Simulation summary

Within hybrid DFT (HSE06), Sc2RhZn in Fm-3m, No. 225 is found to have a bulk modulus of 111 GPa.

Within DFT (r2SCAN), Ru2Si3 in I4/mmm is found to have a magnetic moment of 0.25 μB per atom.

SrLa2Te2F4 in I4/mmm, No. 139 was studied in r2SCAN+D3(BJ) (remark: without LO-TO splitting), where its highest zone-center phonon equals 365 cm⁻¹.

Within DFT (r2SCAN), WRu2Ag in Ama2, No. 40 is found to have a phonon-limited resistivity at 300 K of 46.5 μΩ cm.

K2Se2P2TeS in P1, No. 1 was studied in hybrid DFT (HSE06), where its calculated band gap equals 2.07 eV.

CdZn2SeTe2 in P2, No. 3 was studied in PET-OMAD-S (machine-learned potential), where its bulk modulus equals 55 GPa.

TaW2Mo3 in P4/mmm, No. 123 was studied in DFT (r2SCAN), where its lattice constant a equals 3.175 Å, its lattice constant c equals 9.553 Å, its density equals 14.42 g/cm³ and its mean distance to the nearest neighbour equals 2.741 Å.

MgS2O6 in R3, No. 146 was studied in optB88-vdW, where its volume equals 13.3 Å³ per atom.

RaSr2Se3 in P-3m1 (-1% biaxial strain in the (11-20) plane) was studied in PET-MAD-S 1.6 (machine-learned potential), where its volume equals 33.3 Å³ per atom.

Within HISS, Cu2AsTe in P-6m2 (on the lattice of Pd2AsTe) is found to have a calculated band gap of 0.00 eV.

HfZrS2Te2 in P-3m1, No. 164 was studied in hybrid DFT (HSE06) (remark: doubtful: it includes the strain energy of another functional's geometry), where its formation energy equals -1.33 eV per atom.

Within hybrid DFT (HSE06), Ga7N5As2 in R3m, No. 160 is found to have a density of states within about 0.4 eV of the Fermi level of 0.087 states/eV per atom.

Rh3In in Pm-3m, No. 221 (at the lattice parameters of Pt3In) was studied in DFT (r2SCAN) (remark: without LO-TO splitting), where its highest zone-center phonon equals 180 cm⁻¹.

MgBi2HfO6 in R3 (+3% shear strain between [11-20] and [0001]) was studied in SevenNet-0 (machine-learned potential), where its energy relative to the unstrained cell equals 1.478 meV/atom and its shear stress equals 1.134 GPa.

Within HISS, B2AsN in P-4m2, No. 115 (+0.5% isotropic strain within the (001) plane) is found to have a calculated smallest direct gap of 1.233 eV, an energy relative to the unstrained cell of 0.707 meV/atom and a mean in-plane stress, positive in tension of 2.442 GPa.

Within DFT (r2SCAN), IrGe in R-3m, No. 166 is found to have a formation energy of -0.08 eV per atom. In experiments on IrGe (Pnma), the formation enthalpy is -66.2 kJ/mol (by direct synthesis calorimetry).

ordered Mg0.6Zn0.4Se in R-3m, No. 166 was studied in DFT (r2SCAN) (remark: without LO-TO splitting), where its highest zone-center phonon equals 329 cm⁻¹.

ZnAl2O4 spinel (-2% isotropic strain within the (110) plane) was studied in DFT (r2SCAN) (remark: without LO-TO splitting), where its highest zone-center phonon equals 806 cm⁻¹. As measured, unstrained ZnAl2O4 (Fd-3m) has a highest zone-centre phonon of 758 cm⁻¹ (single crystal, Raman).

Within Tersoff (force field), ordered Ge0.25Si0.75 in Cc, No. 9 (under uniaxial strain of -3% in the [100] direction) is found to have a volume of 18.7 Å³ per atom.

Within DFT (r2SCAN), RbAgCaH4 in I4mm, No. 107 is found to have a volume of 18.8 Å³ per atom.

CsHgInCl6 in P312, No. 149 was studied in r2SCAN+D4 (remark: without LO-TO splitting), where its highest zone-center phonon equals 268 cm⁻¹.

Within hybrid DFT (HSE06), NaCaAsO4 in I-4, No. 82 is found to have a calculated smallest direct gap of 5.806 eV.

AlGe in P-1 was studied in HSEsol (remark: doubtful), where its calculated smallest direct gap equals 0.963 eV.

Nb3VCN2 in Immm, No. 71 was studied in MACE-MPA-0 (machine-learned potential), where its formation energy equals -0.80 eV per atom.

Within DFT (PBEsol), KHTe in P2_1/m, No. 11 is found to have a mean distance from the K site to its 10 nearest neighbours of 3.448 Å.

Within BLYP, NbVBr6 in I4/mmm, No. 139 is found to have a magnetic moment of 0.00 μB per atom.

Within PET-OMAD-S (machine-learned potential), SrPdCuGe2 in I-4m2, No. 119 is found to have a shear modulus (Hill average) of 36.52 GPa, a Young's modulus (Hill average) of 95.10 GPa, an elastic constant C11 of 140.2 GPa, an elastic constant C12 of 32.59 GPa, an elastic constant C13 of 62.51 GPa and an elastic constant C33 of 126.9 GPa.

Within DFT (r2SCAN), Ni5Ge in Cmmm, No. 65 is found to have a volume of 10.9 Å³ per atom.

Within optB88-vdW, Ti4GaC2As in P-6m2, No. 187 is found to have a formation energy of -0.89 eV per atom.

Ca2ZnAl in Cmcm was studied in HSE12s, where its density of states within about 0.2 eV of the Fermi level equals 0.519 states/eV per atom.

W4Rh in I4/m, No. 87 was studied in hybrid DFT (HSE06) (remark: without LO-TO splitting), where its highest zone-center phonon equals 197 cm⁻¹.

In3GaSe2S2 in R3m, No. 160 (+2% (0001) biaxial strain, out-of-plane dimension fixed) was studied in rev-vdW-DF2, where its energy relative to the unstrained cell equals 5.865 meV/atom and its mean in-plane stress, positive in tension equals 1.751 GPa.